When Mn2PI (Cm) (-3% uniaxial strain along [100]) is calculated with PBE, the lattice parameter along the a axis is 6.484 Å, the b-axis lattice constant is 3.859 Å, the c is 6.730 Å, the ρ is 5.568 g cm⁻³, the average distance from each atom to its closest neighbor is 2.548 Å and the minimum first-shell coordination distance d_min of I is 3.014 Å.
We ran RPBE on Na2PO8Cl (P3) (+3% uniaxial strain along [0001]) (remark: doubtful: it relaxed to a cell whose proportions differ from the given one's by over 8%) and found that its strain energy Es is 1.241 meV per atom and its σ (uniaxial, tension positive) is 0.621 GPa.
When TaMoSe3Te (P3m1) is calculated with SCAN, the density of states within about 0.2 eV of the Fermi energy is 0.593 states/eV per atom.
We ran WC on a two-dimensional crystal of Al4TeSe2S (remark: doubtful) and found that its electron affinity (EA) is 3.91 eV.
When CdPtInPb (F-43m) is calculated with SCAN, the calculated electronic band gap is 0.00 eV.
When B2 HfRu (Pm-3m) is calculated with PBE (remark: without LO-TO splitting), the highest-frequency Γ mode without LO–TO splitting is 162 1/cm.
When VW4Ge3Si7 (Cm) is calculated with PET-OMat-S (machine-learned potential), the incompressibility is 191 GPa.
We ran PBE on LaYLu2O6 (P-3m1) and found that its formation energy per atom is -3.48 eV per atom.
We ran PBEsol on shandite Co3Sn2S2 (spin polarization neglected) and found that its volume is 14.9 Å³ per atom. When Co3Sn2S2 (R-3m) is measured, the volume is 15.54 Å³/atom (diffraction).
We ran PET-OMat-S (machine-learned potential) on AgIn (P4/mmm) (-1% equibiaxial strain in (100)) and found that its strain energy Es is 0.148 meV per atom and its mean in-plane stress σ∥ (positive = tensile) is -0.096 GPa.
We ran SCAN on BiRuLa2O6 (R3) (at 10 GPa) and found that its density of states within about 0.2 eV of the Fermi energy is 0.319 states/eV per atom, its spin polarization near the Fermi level is -99.98 % and its largest local magnetic moment (spin contribution) is 0.783 μ_B.
When rock salt cesium fluoride ((001) in-plane biaxial strain of +3%, no out-of-plane cell relaxation) is calculated with r2SCAN, the strain energy Es is 7.362 meV per atom and the mean in-plane stress σ∥ (positive = tensile) is 1.564 GPa.
When theta-alumina (C2/m) (+1% equibiaxial strain in (001)) is calculated with PBE, the lattice parameter along the a axis is 12.05 Å, the b-axis lattice constant is 2.969 Å, the c is 5.645 Å, the ρ is 3.459 g cm⁻³, the average distance from each atom to its closest neighbor is 1.807 Å and the minimum first-shell coordination distance d_min of Al is 1.771 Å. Measurements on Al2O3 (C2/m) find a = 11.86, c = 5.63 Å (powder, X-ray diffraction, on the paper's own axes). Measurements on unstrained Al2O3 (θ, C2/m) find a density of 3600 kg/m³ (approximate value).
We ran HSE06@PBE on W3MoS8 (P-6m2) (+1.2% shear deformation between [0001] and [11-20]) and found that its calculated direct gap Eg,dir is 2.051 eV. Experiment gives Mo0.25W0.75S2 (alloy, P63/mmc) an optical gap of 1.9 eV (1 layer, reflectance contrast at room temperature).
When Ta3Co2NiSi3 (P3m1) is calculated with LDA, the formation energy per atom is -0.41 eV per atom.
We ran PBE on NbWO5 (Amm2) (same cell size and shape as RuWO5) and found that its calculated electronic band gap is 0.00 eV.
We ran r2SCAN+rVV10 on FeCo3PdNi3 (P-4m2) ([001] axis strained uniaxially by +2.4%) and found that its density of states within about 0.2 eV of the Fermi energy is 0.943 states/eV per atom, its spin polarization near the Fermi level is -70.58 % and its largest local magnetic moment (spin contribution) is 2.899 μ_B.
We ran PBE on Hf2ZrV (Imm2) and found that its calculated electronic band gap is 0.00 eV.
When SnSi5 (P3m1) (+2.4% equibiaxial strain in (0001)) is calculated with LDA (remark: without LO-TO splitting), the highest-frequency Γ mode without LO–TO splitting is 489 1/cm.
We ran rev-vdW-DF2 on Pb2Ge2SSe7 (Cm) and found that its ρ is 6.397 g cm⁻³, its average distance from each atom to its closest neighbor is 2.617 Å, its lattice parameter along the a axis is 18.02 Å, its b-axis lattice constant is 3.766 Å, its c is 9.027 Å and its lattice angle β of the conventional cell is 104.1 deg.
We ran LAK on rock salt SmO (at p = 6 GPa) and found that its volume is 15.9 Å³ per atom. Measurements on SmO (Fm-3m) at ambient pressure find a volume of 15.52 Å³/atom (diffraction).
We ran LDA on InGaSSe (Cm) and found that its directionally averaged hole effective mass (harmonic mean) is 0.286 m_e.
We ran optB88-vdW on 2H-silicon carbide (remark: doubtful: it includes the strain energy of another functional's geometry) and found that its ΔE (vs. R3m phase) is 6.08 meV per atom.
When a two-dimensional crystal of indium monosulfide is calculated with HSE06, the electron affinity (EA) is 4.28 eV.